Computed values

## YOF (Pnma, no. 62)
DFT (r2SCAN) results
E$_{form}$: -4.19 eV atom⁻¹
observed: YOF (R-3m): formation enthalpy = -1235 kJ/mol (powder, 298 K, oxide melt drop solution calorimetry)

## Nb$_{2}$Cr$_{4}$Si$_{3}$C$_{3}$ (C2/c, no. 15)
DFT (r2SCAN) results
E$_{form}$: -0.28 eV atom⁻¹

## Zn2P2O7 (P-1)
DFT (r2SCAN) results
E$_{form}$: -2.18 eV atom⁻¹
observed: Zn2P2O7 (C2/c): formation enthalpy = -600 kcal/mol (single crystal, 298.15 K)

## Fr2VTeSe2 (C2/m)
r2SCAN+rVV10 results
E$_{form}$: -1.12 eV atom⁻¹